First-principles data

monoclinic Cs2MgSiTeSe3 (Cm) by DFT-PBEsol -> electron effective mass m* 0.58 m₀
beta-tin monoselenide, +1.5% biaxial strain in the (001) plane by hybrid DFT (HSE06) -> electron effective mass m* 0.19 m₀
TlAgMnSnI6 (R3) by hybrid DFT (HSE06) -> maximum site-projected spin moment 4.548 μ_B, median optical transition energy 5.969 eV
tetragonal HfTi3CN3 (P4/mmm) by GFN1-xTB (tight binding) -> lowest q = 0 optical phonon frequency ν_opt (minus sign if imaginary) 125.7 1/cm
hexagonal ZIS (P63mc) by vdW-DF -> volume 25.0 A^3/atom; vs expt.: volume = 22.63 Å³/atom (diffraction)
Co4Fe5Ni (P2/m) by PBEsol+DMFT -> largest persistent d-electron local moment in the paramagnet 2.254 μ_B, maximum instantaneous local moment of a d shell 2.583 μ_B
tetragonal AlNi2Mg (P4/mmm) by hybrid DFT (HSE06) -> volume 12.8 A^3/atom
Lu3Zn4Si2 (P-62m) by DFT (r2SCAN) -> DOS near EF (about ±0.2 eV) 0.333 states/eV per atom, GH 70.80 GPa, E_Hill 170.4 GPa, second-order elastic constant C11 170.8 GPa, second-order elastic constant C12 48.42 GPa, second-order elastic constant C13 61.81 GPa
trigonal zirconium molybdate (P-3m1) by rev-vdW-DF2 -> unit cell dimension a 5.924 Å, c-axis length 5.874 Å, ρ 3.825 g/cm^3, nearest-neighbor distance averaged over all atoms 1.794 Å, minimum first-shell coordination distance d_min of Mo 1.714 Å, maximum distance from Mo to its first-shell neighbors 1.798 Å; vs expt.: ZrMo2O8 (monoclinic, C2/c): density = 4.771 g/cm³ (powder, X-ray density, X-ray diffraction)
Y2Sc2O (P4/mmm), at 2 GPa by rev-vdW-DF2 -> volume 20.6 A^3/atom
orthorhombic Au2SrB2 (Fddd), on the lattice of SrIr2B2 by vdW-DF3-opt2 -> DOS near EF (about ±0.2 eV) 0.355 states/eV per atom
HfPt2 (I4/mmm) by DFT-PBEsol (remark: without LO-TO splitting) -> top zone-centre optical mode 156 1/cm
rhombohedral AuSbO2 (R-3m) by DFT-PBEsol -> DOS near EF (about ±0.2 eV) 0.838 states/eV per atom, mean Fermi speed 3.576 10⁵ m/s
rhombohedral Mg2SrP2O8 (R3m) by r²SCAN-L -> electron effective mass m* 0.48 m₀
tetragonal Mn5B3 (I4/mcm) by DFT-PBEsol -> second-order elastic constant C13 209.6 GPa, second-order elastic constant C33 408.8 GPa, second-order elastic constant C44 208.3 GPa, maximum site-projected spin moment 1.324 μ_B, polycrystalline Poisson's ratio ν (Hill average) 0.243, longitudinal wave velocity of the polycrystalline aggregate 8.378 km s⁻¹
tetragonal SnAuIn (I4/mmm) by DFT-PBEsol -> volume 22.6 A^3/atom